First-principles data

[SevenNet-0 (machine-learned potential)] ferroelectric orthorhombic HfO2, +1% biaxial strain in the (001) plane: V/N = 11.4 Å^3/atom [expt.: unstrained HfO2 (P21/c): volume = 11.53 Å³/atom (diffraction)]
[revTPSS] zinc-blende InSb, +1.5% biaxial strain in the (001) plane: V/N = 35.5 Å^3/atom [expt.: unstrained InSb (F-43m): volume = 33.98 Å³/atom (diffraction)]
[GFN1-xTB (tight binding)] Mo6PbSe4S4 (P-1), +0.5% biaxial strain in the (001) plane: V/N = 21.1 Å^3/atom
[optB88-vdW] GeHf3O8 (P2/m): V/N = 11.8 Å^3/atom
[BLYP] InGaScAlO6 (Cm), +2.4% biaxial strain in the (001) plane: V/N = 13.1 Å^3/atom
[MACE-MPA-0+D3(BJ) (machine-learned potential)] Sr2PbZrO6 (P4/mmm), at 1.5 GPa: V/N = 14.8 Å^3/atom
[PBE] Hf2TiCN2 (P3m1), +0.5% biaxial strain in the (11-20) plane: V/N = 11.4 Å^3/atom
[SevenNet-0 (machine-learned potential)] Sn2Si4C5Ge (P3m1): V/N = 13.9 Å^3/atom
[PET-OMAD-S+D3(BJ) (machine-learned potential)] WMoS4 (P-6m2): V/N = 16.4 Å^3/atom
[PBE] Re13FeB6 (P3m1): V/N = 11.9 Å^3/atom
[PBEsol] KLiS (P63/mmc): V/N = 22.2 Å^3/atom
[PBEsol] CdZnSe2 (P3m1): V/N = 25.3 Å^3/atom